With PET-OMat-S (machine-learned potential), we obtain for BiLiCa (P4/nmm, #129) an atomic volume of 26.9 Å³ per atom.

With HSE06, we obtain for Ir2Ta (Pnma) a near-Fermi-level density of states (DOS, window half-width ≈ 0.4 eV) of 0.356 states/eV per atom.

Calculations on Sr2Mo2NO5 (P4/mmm) with vdW-DF3-opt1 yield a near-Fermi-level density of states (DOS, window half-width ≈ 0.2 eV) of 0.242 states/eV per atom.

Calculations on Ni2FeTa (P4/mmm, #123) with EAM (force field) yield a Debye temperature from elastic constants of 378.4 K.

With r2SCAN, we obtain for MgUSr2O6 (Fm-3m, #225) an atomic volume of 13.9 Å³ per atom.

With GW (G0W0 from r2SCAN), we obtain for SnSi5N8 (I-4, #82) a calculated smallest direct gap of 5.265 eV.

With PBEsol, we obtain for Ni9YLa2 (R-3m, #166) (shear strain of +3.38% between the [0001] and [1-100] directions) a near-Fermi-level density of states (DOS, window half-width ≈ 0.4 eV) of 0.963 states/eV per atom, a strain energy per atom of 2.481 meV atom⁻¹ and a shear stress τ of 1.628 GPa.

With PBEsol, we obtain for Na3CsS2 (P-4m2, #115) an E_form of -0.95 eV/atom.

With rVV10, we obtain for MoMn2SeTe5 (Cm, #8) (remark: doubtful) a near-Fermi-level density of states (DOS, window half-width ≈ 0.2 eV) of 0.313 states/eV per atom, a spin polarization near E_F of 27.33 % and a max. atomic spin moment m_s of 1.801 μ_B.

With OFR2, we obtain for Co2NbTaSi4 (P-4m2, #115) an E_form of -0.25 eV/atom.

With r2SCAN, we obtain for Al2Ba4Ge2AsP (Pm, #6) an atomic volume of 33.5 Å³ per atom.

Measurements on PdMn (P4/mmm) find a volume of 14.84 Å³/atom (diffraction). Calculations on PdMn (P4/mmm, #123) with SevenNet-0 (machine-learned potential) (remark: not the ground state) yield an atomic volume of 15.3 Å³ per atom.